NaNO2 (Imm2), -1% biaxial strain in the (010) plane
functional: r2SCAN
lattice parameter b: 5.410 Å
lattice parameter c: 5.442 Å
crystallographic density Dx: 2.274 g/cm3
average nearest-neighbor distance: 1.554 Å
maximum first-shell bond length around sodium: 2.514 Å
lattice strain Δd/d0 of the (010) planes: 0.494 %
observed: NaNO2 (Imm2): a = 3.518, b = 5.382, c = 5.535 Å (120 K, on the paper's own axes); unstrained NaNO2 (body-centered orthorhombic, Imm2): density 2.168 g/cm³